{"formula": "Sb8Te9", "sg": "R-3m", "lab value": "volume 31.85 Å³/atom (293 K, diffraction)", "xc": "HSE06+D3", "volume per atom [A^3/atom]": 30.2}
{"formula": "Sn2O3 (ditin trioxide)", "sg": "R-3", "xc": "Boltzmann equation in r2SCAN+rVV10", "fractional contribution of intermode tunnelling to κ_ph at T = 300 K from the phonon Boltzmann equation in r2SCAN [%]": 1.00, "average frequency-normalised phonon broadening at 300 K from r2SCAN including dispersion interactions [%]": 1.1, "orientation-averaged phonon thermal conductivity at 300 K from r²SCAN Boltzmann transport calculations [W/mK]": 19.53}
{"formula": "Cs2ZrW3O12", "sg": "C2", "xc": "r2SCAN+rVV10", "shear modulus [GPa]": 56, "E-modulus [GPa]": 140}
{"formula": "InAlTe3", "sg": "Cc", "xc": "DFT-HSE06", "volume per atom [A^3/atom]": 35.0}